Simulation summary

GGA-PBEsol gives Hf4Ru3Co in Pmmm a density of 13.86 g/cm³, a mean distance to the nearest neighbour of 2.737 Å, a lattice constant a of 3.186 Å, a lattice constant b of 4.502 Å, a lattice constant c of 8.988 Å and a mean distance from the Ru site to its 8 nearest neighbours of 2.762 Å.
HSE gives HfNbS3Te in P3m1 (+1.5% uniaxial strain along [1-100]) a density of states within about 0.2 eV of the Fermi level of 0.321 states/eV per atom.
rSCAN gives YAgCuSn in F-43m (on the lattice of YAgCuPb) a density of states within about 0.2 eV of the Fermi level of 0.330 states/eV per atom.
HSE predicts that LaCuGe in P-6m2 (+1.5% biaxial strain in the (0001) plane, other dimensions held) has a density of states within about 0.2 eV of the Fermi level of 0.411 states/eV per atom, a mean Fermi velocity of 2.766 10⁵ m/s, an energy relative to the unstrained cell of 6.361 meV/atom and a mean in-plane stress, positive in tension of 3.005 GPa.
r2SCAN+rVV10 gives Mg2Pd2TeSeO12 in C2 a mean electron effective mass of 1.82 electron masses.
SCAN gives Mn2RuZnC in P4/mmm (on the lattice of Mn2CoZnC) a net magnetic moment of 1.3 μB per atom.
r2SCAN+D3(BJ) gives C18H12BrN3O3 in P-1 a volume of 10 Å³ per atom.
r²SCAN predicts that GeSn6C in R3m (at 4 GPa) has a volume of 28 Å³ per atom.
HISS predicts that Ca2CdPt4Ge3 in P-4m2 has a volume of 19 Å³ per atom.
r2SCAN+D3(BJ) gives LaInSe3 in R3m a bulk modulus of 32 GPa.
PET-OMat-S (machine-learned potential) gives Zr3NbAl2C2 in P3m1 (-1% biaxial strain in the (0001) plane) an energy relative to the unstrained cell of 3.033 meV/atom and a mean in-plane stress, positive in tension of -2.936 GPa.
r²SCAN gives La2Ru2CPb2 in C2/m (at 2 GPa) a lattice constant a of 11.93 Å, a lattice constant b of 4.355 Å, a lattice constant c of 7.648 Å, a density of 9.524 g/cm³, a mean distance to the nearest neighbour of 2.374 Å and a shortest distance from C to its first shell of neighbours of 1.854 Å.
r²SCAN predicts that B2 LuZn in Pm-3m (-2.4% biaxial strain in the (001) plane, other dimensions held) has a mean distance to the nearest neighbour of 2.954 Å, a shortest distance from Zn to its first shell of neighbours of 2.954 Å and a longest distance from Zn to its first shell of neighbours of 2.954 Å.
vdW-DF-cx gives CrHfF6 in R-3 a net magnetic moment of 0.5 μB per atom.
HSE predicts that HgInGa4Se8 in P-42m (remark: doubtful: it includes the strain energy of another functional's geometry) has a formation energy of -0.6 eV per atom.
rev-vdW-DF2 gives SnPt3Se8 in C2/m (+1.12% shear strain between [010] and [100]) (remark: doubtful: it relaxed to a cell whose proportions differ from the given one's by over 8%) a density of states within about 0.4 eV of the Fermi level of 0.234 states/eV per atom, an energy relative to the unstrained cell of 0.206 meV/atom and a shear stress of 0.268 GPa.
r²SCAN gives Nb3Si5C8 in P3m1 (at 3 GPa) a lattice constant a of 3.167 Å, a lattice constant c of 21.50 Å, a density of 4.581 g/cm³, a mean distance to the nearest neighbour of 1.928 Å, a shortest distance from Si to its first shell of neighbours of 1.869 Å and a longest distance from Si to its first shell of neighbours of 1.943 Å.
rSCAN predicts that HgPd2Ag in Fm-3m has a volume of 17 Å³ per atom.
GGA-PBEsol predicts that IrCoCu2Al6 in P3m1 has a volume of 15 Å³ per atom.
WC gives MgZn3SeTe3 in Amm2 a theoretical smallest direct gap of 0.748 eV.
PET-MAD-S 1.6 (machine-learned potential) gives Mg5ZnSe3Te3 in P3m1 a bulk modulus of 43 GPa.
MS1 gives Ba3Sr5Mg in Imm2 (+1.5% biaxial strain in the (010) plane) a density of states within about 0.2 eV of the Fermi level of 1.067 states/eV per atom.
PET-OMAD-S+D3(BJ) (machine-learned potential) predicts that In7N2PAs4 in Imm2 has an elastic Debye temperature of 258.5 K.
In experiments on UBi2 (phase not stated), the ordered moment is 2.1 μB (for U, 78 K, neutron diffraction). r²SCAN predicts that UBi2 in Pnma has a density of states within about 0.4 eV of the Fermi level of 0.977 states/eV per atom, a spin polarisation near the Fermi level of 53.57 % and a largest spin moment on one atom of 2.548 μB.
MS0 predicts that CsRbAu6Se4 in Cm has a theoretical smallest direct gap of 0.484 eV.
r²SCAN predicts that Cu6Ga in R-3m has a density of states within about 0.2 eV of the Fermi level of 0.296 states/eV per atom.
r²SCAN predicts that Hf3Ta5N8 in Amm2 has a formation energy of -1.4 eV per atom.
BEEF-vdW gives LaPb in Pm-3m (on the lattice of LaIn) a density of states within about 0.2 eV of the Fermi level of 1.494 states/eV per atom, a mean Fermi velocity of 3.561 10⁵ m/s, an elastic constant C11 of 5.62 GPa, an elastic constant C12 of 80.90 GPa and an elastic constant C44 of -4.97 GPa.
vdW-DF-cx gives SrTiH4 in R-3m a bulk modulus of 74 GPa.
r²SCAN gives KNaTa2O6 in Amm2 a theoretical smallest direct gap of 2.854 eV.
PET-MAD-S 1.6 (machine-learned potential) gives PdGaCl6 in P-1 a formation energy of -0.8 eV per atom.
As measured, unstrained Fe0.3Ni0.7 (alloy, Fm-3m) has a saturation moment per atom of 1.26 μB (magnetisation). GGA-PBEsol predicts that Fe3Ni7 in C2/m (+1.5% biaxial strain in the (001) plane) has a net magnetic moment of 1.3 μB per atom.